Simulation summary

We ran DFT-PBE on silver cadmium iron oxide (AgCd2FeO4) (space group P2/m) and found that its atomic volume is 13 A^3/atom. When zirconium vanadium sulfide (ZrVS4) (space group P-6m2) (on the lattice of ZrMoS4) is calculated with vdW-DF (remark: doubtful), the net magnetic moment μ is 0.2 Bohr magnetons per atom. We ran DFT-PBEsol on rubidium potassium indium fluoride (Rb2KInF6) (space group Fm-3m) and found that its theoretical band-gap energy is 5.4 eV. When CSi3 (space group Pmn2_1) is calculated with GFN1-xTB (tight binding), the frequency of the lowest Γ-point optical mode (negative values denote imaginary frequencies) is 122.5 cm-1. We ran DFT-PBEsol on 8H-SiC and found that its theoretical direct band gap is 2.748 eV. As measured, SiC (cubic, F-43m) has a smallest direct gap of 6.0 eV (300 K). We ran DFT-PBE on InAlAsBi (space group Pmm2) (on the lattice of InAlAsSb) and found that its frequency of the lowest Γ-point optical mode (negative values denote imaginary frequencies) is 27.70 cm-1. When Sc2MnSe4 (space group Fd-3m) (-3% uniaxial strain along [001]) is calculated with DFT (r2SCAN), the maximum site-projected spin moment is 4.336 Bohr magnetons. Experimentally, unstrained Sc2MnSe4 (Fd-3m) has an ordered moment of 3.57 μB (for Mn, 1.25 K, neutron powder diffraction). We ran DFT-PBE on ScLaSi2O7 (space group C2) (on the lattice of LuScSi2O7) and found that its theoretical direct band gap is 5.167 eV. We ran PET-OMAD-S (machine-learned potential) on MgLa6Al (space group P4/mmm) and found that its frequency of the lowest Γ-point optical mode (negative values denote imaginary frequencies) is 16.29 cm-1. When AgYOS (space group R3m) is calculated with SevenNet-0 (machine-learned potential), the frequency of the lowest Γ-point optical mode (negative values denote imaginary frequencies) is 86.21 cm-1. We ran AM05 on intermetallic CoFe (space group Pm-3m) and found that its incompressibility is 228 GPa. As measured, it has a bulk modulus of 188 GPa (300 K). We ran PET-OMat-S (machine-learned potential) on tantalum niobium phosphide (TaNbP2) (space group Cm) (+1.6% biaxial strain in the (010) plane) and found that its strain energy is 7.692 meV per atom and its direction-averaged in-plane stress σip (positive for tension) is 4.676 GPa. When intermetallic TiTaRu2 (space group P4/mmm) (at 8 GPa) is calculated with DFT (r2SCAN), the electronic density of states near the Fermi level (within about 0.2 eV) is 0.673 states/eV per atom and the average electron speed at the Fermi level is 3.286 10⁵ m/s. We ran vdW-DF-C09 on CsCl-type AlIr (remark: doubtful) and found that its electronic density of states near the Fermi level (within about 0.2 eV) is 0.283 states/eV per atom. We ran PBE0@PBE on lonsdaleite (C) (space group P63/mmc) (+1.6% biaxial strain in the (0001) plane, other dimensions held) and found that its theoretical direct band gap is 6.682 eV. Measurements on unstrained C (diamond, Fd-3m) find a smallest direct gap of 7.35 eV. We ran TPSS on Ta3VO10 (space group Pm) (on the lattice of Ta3NbO10) (remark: doubtful) and found that its hole effective mass (harmonic mean over directions) is 2.506 m_e.